crystal; symmetry; case; lab value; theory; calculated bandgap energy [eV]
Al3SiCP2N; Pm, #6; ordering with Pm symmetry, 46% of pairs unlike; -; WC; 0.00
zirconium triselenide; Cmcm, #63; -3% biaxial strain in (010), no Poisson relaxation; unstrained ZrSe3 (P21/m): band gap = 1.1 eV (single crystal, 295 K, optical absorption); rev-vdW-DF2; 0.00